Calculations on CsCu2Br3 (Cmcm) (on the lattice of CsCu2Cl3) with WC (remark: doubtful: it relaxed to a cell whose proportions differ from the given one's by over 8%) yield a theoretical smallest valence-to-conduction band gap at the same k-point of 1.829 eV. When unstrained CsCu2Br3 (Cmcm) is measured, the optical gap is 3.89 eV (powder, photoluminescence excitation peak at room temperature).